compound	space group	case	method	remark	result	experimental value
AlCo5	P-62m	under biaxial strain of +2% in the (0001) plane	DFT-r2SCAN	-	net moment 1.38 μB/atom	-
InCoRuV	P4mm	-	PET-OMat-S (machine-learned potential)	-	lowest optical phonon at the zone centre (negative if imaginary) 114.8 cm⁻¹	-
K3BrI2	Imm2	-	DFT-PBEsol	-	volume 56.4 Å³/atom	-
Ga5FeOs4	P4/mmm	under biaxial strain of -0.8% in the (110) plane	DFT-r2SCAN	-	net moment 0.22 μB/atom	-
SrGe2Te3	P-3m1	-	DFT-r2SCAN	-	computed band gap 1.26 eV	-
Ga3Co	P4_2/mnm	-	DFT (LDA)	-	volume 14.8 Å³/atom	volume = 15.64 Å³/atom (diffraction)
InNiZrLi	P4/nmm	-	LAK	doubtful: it includes the strain energy of another functional's geometry	energy of formation -0.19 eV/atom	-
ZnTe	P6_422	external pressure of 2 GPa	DFT-PBEsol	-	mean electron mass 0.07 m_e	ZnTe (F-43m) at ambient pressure: electron mass = 0.13 m_e
Co3MoSi4	R3	under biaxial strain of +1% in the (0001) plane	DFT-PBEsol	-	volume 11.8 Å³/atom	-
CdMgO2	Pmmn	-	RPA@r2SCAN	-	energy of formation -2.10 eV/atom	-
MnFePdNi5	P4/mmm	-	PBEsol+DMFT	-	computed band gap 0.00 eV	-
RhSrBaH5	Imm2	-	EV93	doubtful	mean electron mass 0.78 m_e	-